{"compound": "Rb2Ni3Se4", "space_group": "Fmmm", "method": "HSE06", "calculated direct gap Eg^dir [eV]": 2.07}
{"compound": "NaCaP", "space_group": "Pnma", "method": "PBEsol", "calculated direct gap Eg^dir [eV]": 1.65}
{"compound": "PtHfSe₂S₂", "space_group": "P2/m", "method": "HSE06", "calculated direct gap Eg^dir [eV]": 1.57}
{"compound": "β-GaSe", "lab value": "smallest direct gap = 1.97 eV (powder, diffuse reflectance), density = 5.03 g/cm³ (hexagonal)", "method": "HSE06", "calculated direct gap Eg^dir [eV]": 2.22, "mass per unit volume [g/cm³]": 4.51, "decomposition energy (negative if stable) [meV atom⁻¹]": -97}